Computed values

Q: What does DFT (r2SCAN) give for the (110) surface of TiTa$_2$C$_2$ (space group C2/c, #15) (4.4 Å film)?
A: The surface energy γ is 3.3 J/m².

Q: What does BEEF-vdW give for a $\mathrm{Pt_{Si}}$ center in CaF2-type CoSi$_2$ (1 in 16)?
A: The D(E) averaged from about 0.4 eV below to about 0.4 eV above E$_F$ is 0.397 states/eV per atom.

Task: estimate the DFT-PBEsol result for a $\mathrm{O_{N}}$ center (next to 1 Al) in In$_3$AlN$_3$P (space group P3m1, #156) (1 in 12).
Answer: D(E) averaged from about 0.4 eV below to about 0.4 eV above E$_F$ 0.134 states/eV per atom

Q: What does hybrid DFT (HSE06) give for a $\mathrm{V_{O}}^{×}$ center (site 1 of 2) in YGe$_2$TaO$_8$ (space group I$\bar{4}$, #82) (24-atom cell)?
A: The displacement d$_{max}$ of the most displaced host atom is 0.375 Å.

Task: estimate the SCAN+rVV10 result for a sheet of ScSe2 (space group P-1) (1 layer).
Answer: CBM effective mass 0.89 m0

Q: What does DFT (r2SCAN) give for FeMn$_2$Pd$_2$Ni$_3$ (space group P2/m, #10) (remark: not the ground state)?
A: The D(E) averaged from about 0.4 eV below to about 0.4 eV above E$_F$ is 0.632 states/eV per atom, the spin polarization P close to the Fermi level is -56.44 %, the Voigt–Reuss–Hill shear modulus is 56.84 GPa, the VRH Young's modulus is 152.2 GPa, the largest atomic spin magnetic moment is 3.955 μ_B and the Poisson's ratio (Voigt–Reuss–Hill average) is 0.339.

Q: What does DFT (r2SCAN) give for a $\mathrm{Co_{Cu}}$ center (site 1 of 2) in Ba$_2$YCu$_4$O$_8$ (space group Cmmm, #65) (12.5% Co)?
A: The a is 3.852 Å, the unit cell dimension b is 27.29 Å, the unit-cell edge length c is 3.856 Å, the average bond length at the dopant site (4 nearest neighbors) is 1.833 Å and the ΔV/V (per-atom volumes) is 0.777 %.

Q: What does DFT (r2SCAN) give for the (110) surface of AgIn$_4$ (space group I4/mmm, #139) (9.3 Å film)?
A: The work function is 4.1 eV.

Q: What does PBEsol+SOC give for UAs$_2$ (space group P4/nmm, #129)?
A: The net magnetization is 0.3 μ_B/atom.

Task: estimate the TM result for a $\mathrm{Hg_{Ga}}$ center in delafossite CuGaO$_2$ (space group R$\bar{3}$m, #166) (14.3% Hg) (remark: doubtful: the cell isn't fully relaxed).
Answer: cell spin magnetic moment 1 μ_B and largest atomic spin magnetic moment 0.124 μ_B

Task: estimate the hybrid DFT (HSE06) result for CdSiSbAs (space group I2$_1$2$_1$2$_1$, #24).
Answer: Voigt–Reuss–Hill shear modulus 30.37 GPa, VRH Young's modulus 77.77 GPa, Poisson's ratio (Voigt–Reuss–Hill average) 0.280, speed of sound (longitudinal, polycrystalline) 4.378 km s⁻¹, transverse acoustic velocity v$_T$ in polycrystalline form 2.419 km s⁻¹ and Θ$_D$ (elastic) 267.6 K

Q: What does DFT (LDA) give for a $\mathrm{In_{Sn}}$ center (site 2 of 8) in Sn$_8$Si$_7$C (space group Cm, #8) (1 in 24) (remark: doubtful: it includes the strain energy of another functional's geometry)?
A: The energy of substitution is 0.4 eV.

Q: What does DFT-PBEsol give for RbAgS$_3$ (space group C2/c, #15)?
A: The CBM effective mass is 0.42 m0.

Task: estimate the hybrid DFT (HSE06) result for the (100) surface of BaMg$_2$AuSi (space group I4mm, #107) (6.8 Å film).
Answer: work function 3.5 eV

Task: estimate the OFR2 result for ordered In$_{0.5}$Ga$_{0.5}$Se (space group Pmma, #51).
Answer: CBM effective mass 0.13 m0

Task: estimate the evGW0@r²SCAN result for a $\mathrm{V_{H}}^{×}$ center (site 3 of 3) in SrMg$_2$H$_6$ (space group P4/mmm, #123) (72-atom cell).
Answer: calculated energy gap between occupied and unoccupied states 2.505 eV

Task: estimate the DFT (LDA) result for Cu$_{12}$Al$_3$Sn (space group P$\bar{6}$m2, #187).
Answer: calculated bandgap 0.0 eV

Q: What does PET-MAD-S 1.6 (machine-learned potential) give for a $\mathrm{Ta_{Nb}}$ center (15-fold site) in Nb$_6$Zn$_7$ (space group R$\bar{3}$m, #166) (1 in 24)?
A: The energy of substitution is 0.0 eV.

Q: What does vdW-DF2 give for CaMgCu (space group Pbcm, #57)?
A: The D(E) averaged from about 0.4 eV below to about 0.4 eV above E$_F$ is 0.544 states/eV per atom.

Q: What does r²SCAN+SOC give for RbIn$_4$I$_5$ (space group I4/m, #87)?
A: The volume per atom is 44 Å³/atom.

Q: What does DFT-PBEsol give for the (11$\bar{2}$0) surface of BaCuSi (space group P$\bar{6}$m2, #187) (10.3 Å film)?
A: The surface energy γ is 0.8 J/m².

Q: What does DFT-PBEsol give for a $\mathrm{N_{i}}^{×}$ center in TaTi$_2$C$_2$Si (space group P$\bar{3}$m1, #164) (48-atom cell)?
A: The D(E) averaged from about 0.4 eV below to about 0.4 eV above E$_F$ is 0.275 states/eV per atom.

Task: estimate the vdW-DF-cx result for Ti substituting for Sc (site 1 of 3) in Sc3GaAl4N8 (space group Cm) (1 in 6).
Answer: calculated max. energy gap near E$_F$ 2.983 eV and calculated energy gap between occupied and unoccupied states 0.000 eV

Task: estimate the hybrid DFT (HSE06) result for the (110) surface of IrRh3 (space group Pmmm) (6.6 Å film).
Answer: D(E) averaged from about 0.2 eV below to about 0.2 eV above E$_F$ 0.835 states/eV per atom

Task: estimate the DFT (LDA) result for a $\mathrm{Si_{Ga}}$ center (next to 4 As) in Ga$_2$Al$_4$As$_5$Sb (space group R3, #146) (1 in 8) (remark: doubtful: it includes the strain energy of another functional's geometry).
Answer: energy of substitution 1.4 eV

Task: estimate the HISS result for Lu substituting for Mo in scheelite-type CaMoO4 (space group I41/a) (12.5% Lu).
Answer: calculated energy gap between occupied and unoccupied states 1.130 eV, cell spin magnetic moment 3 μ_B and largest atomic spin magnetic moment 0.678 μ_B

Q: What does hybrid DFT (HSE06) give for a $\mathrm{Sb_{Sn}}$ center in Ni$_{10}$Sn$_3$ (space group P6$_3$/m, #176) (1 in 6)?
A: The D(E) averaged from about 0.4 eV below to about 0.4 eV above E$_F$ is 0.600 states/eV per atom.

Task: estimate the DFT-PBEsol result for half-Heusler TmAuSn.
Answer: a 6.666 Å, ρ$_{calc}$ 10.87 g/cm³, mean nearest-neighbour distance 2.886 Å and minimum atomic pair distance r$_{min}$ 2.886 Å
In experiments on it, a = 6.599 Å (powder X-ray diffraction).

Q: What does DFT (LDA) give for a (001) film of ScPdGa (about 8 Å thick, with In for the outermost Ga)?
A: The work function is 4.6 eV.

Task: estimate the SCAN result for the (100) surface of InGaSSe (space group Pmn2$_1$, #31) (7.7 Å film) (remark: doubtful: it includes the strain energy of another functional's geometry).
Answer: surface energy γ 0.5 J/m²

Task: estimate the hybrid DFT (HSE06) result for In$_8$Al$_2$As$_8$BiSb (space group Pm, #6) (remark: doubtful: it includes the strain energy of another functional's geometry).
Answer: formation energy referenced to the R3m phases of In$_4$AlAs$_4$Sb and In$_4$AlAs$_4$Bi 2.339 meV/atom

Q: What does hybrid DFT (HSE06) give for a $\mathrm{Co_{Ir}}$ center in SrCaIr$_2$Si$_2$ (space group P4mm, #99) (1 in 8)?
A: The D(E) averaged from about 0.4 eV below to about 0.4 eV above E$_F$ is 0.377 states/eV per atom.